When an Au substitutional on Ru (Au_{Ru}) (next to 12 Ru) in Ru₃Rh (space group P-6m2) (16.7% Au doping, -0.5% biaxial strain in the (0001) plane) is calculated with RPBE, the DOS near E_F (about ±0.4 eV) is 1.098 states/eV per atom.
We ran PBEsol on the (100) surface plane of Ru₃Pt (space group Imm2) (5.4 Å thick film) and found that its work function Φ is 4.84 eV.
We ran LDA on the (010) surface plane of MgCdZn₂Te₄ (space group Cm) (11.0 Å thick film) and found that its ionization energy is 5.53 eV.
When a neutral P vacancy in AlGaNP (space group R3m) (28-atom cell, from the pure elements) is calculated with PBEsol, the energy of formation is 1.36 eV.
When a neutral vacant In site (Va_{In}) in Cu₂InGaO₄ (space group Pmma) (32-atom host supercell) is calculated with r2SCAN, the net spin magnetic moment per cell is 3 μB and the largest local magnetic moment (spin contribution) is 0.270 μB.
We ran RPBE on the (10-10) surface plane of K₂GeF₆ (space group P-3m1) (9.7 Å thick film) (remark: doubtful: it includes the strain energy of another functional's geometry) and found that its surface energy per unit area is 0.20 J/m².
We ran PBEsol on CsReN2F2 (space group C2/c) and found that its average volume per atom is 18.7 Å^3/atom.
We ran optB86b-vdW on the (11-20) surface plane of HgZnS₂ (space group R3m) (7.9 Å thick film) and found that its ionization energy is 6.02 eV.
We ran r2SCAN+rVV10 on α-V₂O₅ and found that its reciprocal of the direction-averaged inverse hole effective mass is 2.400 mₑ.
When a neutral Se interstitial (Seᵢ) in CdZn₄SSe₄ (space group Cm) (relative to the pure elements, supercell of 30 atoms) is calculated with revPBE (remark: doubtful: it includes the strain energy of another functional's geometry), the energy of formation is 2.72 eV.
When the (010) surface of OsSbSe (space group P21/c) (6.3 Å film) is calculated with PBE, the ionization energy is 4.65 eV.
When neutral F in an interstitial position (Fᵢ) in PbGe₇ (space group P3m1) (Ge-rich limit, 32-atom supercell) is calculated with LDA (remark: doubtful: it includes the strain energy of another functional's geometry), the energy of formation is -2.59 eV.
When the (010) surface of GaAl3As3Sb (space group Cm) (8.1 Å film) is calculated with PBE0@PBE, the calculated band gap is 2.20 eV.
We ran PBE+D3(BJ) on an isolated sheet of SnPt₂Se₆ (space group C2/m) (layer count 1) and found that its ⟨d_NN⟩ is 2.538 angstrom, its geometric thickness (center to center of the outermost atoms) is 3.055 angstrom, its cell length a is 3.749 angstrom and its unit cell dimension b is 19.37 angstrom.
When the (11-20) surface plane of Al₂CS (space group R3m) (3.5 Å thick film) is calculated with PBE0@PBE, the conduction band minimum below the vacuum level is 2.43 eV.
We ran PBE on CaCuF₄ (space group I4/mcm) and found that its calculated maximum gap around the Fermi energy is 3.031 eV.
When WTiO₄ (space group Cmmm) is calculated with r2SCAN, the average volume per atom is 10.8 Å^3/atom.
When Hf substituting for V (site 2 of 2) in a sheet of V2MoO8 (1 in 6) is calculated with PBE, the net spin magnetic moment per cell is 1 μB and the largest local magnetic moment (spin contribution) is 0.708 μB.
When TaMo (space group Cmmm) is calculated with PBEsol, the DOS near E_F (about ±0.2 eV) is 0.673 states/eV per atom and the Fermi velocity averaged over the Fermi surface is 6.871 10⁵ m/s.
We ran PBE on a neutral vacant Al site (Va_{Al}) in B2 RuAl (space group Pm-3m) (Ru-rich limit, 32-atom supercell) and found that its energy of formation is 3.03 eV.
When Hf2ZrTiN4Br4 (space group Fmm2) is calculated with PBE+D3(BJ) (remark: doubtful), the conduction-band effective mass is 0.50 mₑ.
When a sheet of BeCl2 (space group P-3m1) (2 layers) is calculated with optB88-vdW, the ionization energy is 7.86 eV.
We ran WC on AgAuS (space group Cmcm) (remark: doubtful: it includes the strain energy of another functional's geometry) and found that its ΔE_f is 0.10 eV/atom.
We ran PBE0@PBE on an isolated sheet of alpha-GeS (layer count 1) and found that its conduction band minimum below the vacuum level is 2.70 eV. As measured, GeS (Pnma) has an electron affinity of 4.11 eV (photoemission ionisation energy minus band gap).
We ran vdW-DF-cx on a neutral vacant In site (Va_{In}) (next to 1 Ga and 3 Se) in In₂Ga₂S₃Se (space group P3m1) (relative to the pure elements, supercell of 32 atoms) (remark: doubtful: it includes the strain energy of another functional's geometry) and found that its energy of formation is 2.60 eV.
When a Cd substitutional on Ga (Cd_{Ga}) (site 2 of 3) in Ga₄AlB₃N₈ (space group Pmm2) (1 out of 8) is calculated with PBE, the cell length a is 2.939 angstrom, the unit cell dimension b is 5.906 angstrom, the lattice constant c is 8.733 angstrom, the ⟨d⟩ from the doped site to its 4 NNs is 2.112 angstrom and the relative change in volume per atom is 2.500 %.
We ran PBE+D3 on the (11-20) surface plane of InGaBP₃ (space group P3m1) (7.5 Å thick film) and found that its conduction band minimum below the vacuum level is 4.21 eV.
When the (100) surface plane of Ba₄Sr (space group I4/m) (16.2 Å thick film) is calculated with PBEsol, the work function Φ is 2.38 eV.
When S (space group P3₂21) is calculated with HSE06@PBE, the calculated band gap is 2.63 eV. As measured, S (Fddd) has a band gap of 2.65 eV (298 K).
When the (111) surface plane of simple cubic Ge (9.2 Å thick film) is calculated with SevenNet-0 (machine-learned potential), the surface energy per unit area is 0.43 J/m². As measured, Ge (Fd-3m) has a surface energy of 1.06 J/m² ((111) face).
When an Y substitutional on Hf (Y_{Hf}) (4-fold site) in Hf₃Ge₂ (space group P4/mbm) (1 out of 18) is calculated with MACE-MPA-0 (machine-learned potential), the ΔE_sub is 0.54 eV.
When a (11-20)-oriented film of TaN (approx. thickness 9 Å, W instead of the outermost Ta) is calculated with PBE, the ⟨d_NN⟩ is 2.150 angstrom, the geometric thickness (center to center of the outermost atoms) is 7.098 angstrom and the separation between a replacement atom and the closest atom in the rest of the thin film is 2.046 angstrom.